DFT results

* caesium triiodide (I4/mmm): MACE-MPA-0 (machine-learned potential) (remark: doubtful: it relaxed to a cell whose proportions differ from the given one's by over 8%) formation enthalpy -0.84 eV/atom [measured: CsI3 (Pnma): formation enthalpy -361.9 kJ/mol (298.15 K, National Bureau of Standards evaluation of measurements)]
* BrINi (R3m), -1% biaxial strain in the (0001) plane: rev-vdW-DF2 highest spin magnetic moment among all atomic sites 1.228 μ_B, strain-induced change in total energy 1.666 meV atom⁻¹, average in-plane stress (σxx + σyy)/2 (tensile > 0) -1.007 GPa
* aluminium antimonide (F-43m), on the lattice of GaSb: DFT (PBEsol) isotropic Poisson ratio (VRH) 0.296, longitudinal wave velocity of the polycrystalline aggregate 4.784 km/s, vt (polycrystal) 2.576 km/s, Debye temperature from elastic constants 280.2 K [measured: unstrained AlSb (F-43m): Poisson's ratio 0.268 (isotropic average of measured elastic constants), longitudinal speed of sound 4.85 km/s (298 K), transverse speed of sound 2.84 km/s, Debye temperature 292 K (referred to 0 K)]
* GeNi₄O₈Ti (F-43m), +1.5% biaxial strain in the (111) plane: DFT (PBEsol) computed bandgap energy 0.46 eV
* In2GaAl2Sb5 (Cm), -4.5% biaxial strain in the (001) plane: DFT (PBEsol) strain-induced change in total energy 36.96 meV atom⁻¹, average in-plane stress (σxx + σyy)/2 (tensile > 0) -4.237 GPa
* Bi₃LiSe₆Tl₂ (C2/m), -1.5% biaxial strain in the (010) plane: DFT (PBE) strain-induced change in total energy 2.913 meV atom⁻¹, average in-plane stress (σxx + σyy)/2 (tensile > 0) -1.055 GPa
* Ge₃Si₃Ta₁₀ (Fmm2): DFT (r2SCAN) lattice constant a 9.303 Å, lattice constant b 11.98 Å, cell parameter along the c axis 9.301 Å, crystallographic density Dx 13.53 g cm⁻³, mean nearest-neighbour distance 2.597 Å, minimum distance from Ta to its nearest neighbors 2.552 Å
* CuIrTi₆ (Pm-3): DFT (PBE) (remark: doubtful: it includes the strain energy of another functional's geometry) formation enthalpy -0.30 eV/atom
* carborundum (Ama2): DFT (LDA) mean density of states in a window of roughly ±0.2 eV centred on EF 0.170 states/eV per atom
* VNbO4 (I-4m2), spins alternating (001) planes: DFT (PBE) net magnetic moment μ 0.00 μB per atom
* Al₇P₃Sb₄ (Imm2): PBEsol+D3(BJ) formation enthalpy -0.18 eV/atom
* Ga₇InSe₈ (P3m1): PET-OMAD-S+D3(BJ) (machine-learned potential) GH 22.33 GPa, isotropic Young's modulus in the Voigt–Reuss–Hill (VRH) scheme 55.99 GPa, elastic stiffness constant C11 91.49 GPa, elastic stiffness constant C12 29.68 GPa, elastic stiffness constant C13 15.27 GPa, elastic stiffness constant C33 53.74 GPa
* CdPbP2 (P-4m2), at 2 GPa: MS2 volume per atom 26.3 Å³/atom
* dipotassium tritelluride (Pnma), +3.6% shear strain between [010] and [001]: DFT (PBEsol) directionally averaged hole effective mass (harmonic mean) 1.134 m₀, strain-induced change in total energy 1.013 meV atom⁻¹, shearing stress (τ) 0.246 GPa
* L12 Fe₃Pt, +2.4% biaxial strain in the (001) plane: DFT (r2SCAN) computed bandgap energy 0.00 eV
* ReO3-type tungstia, -1.5% uniaxial strain along [001]: DFT (PBEsol) (remark: without LO-TO splitting) top zone-centre optical mode 645 cm⁻¹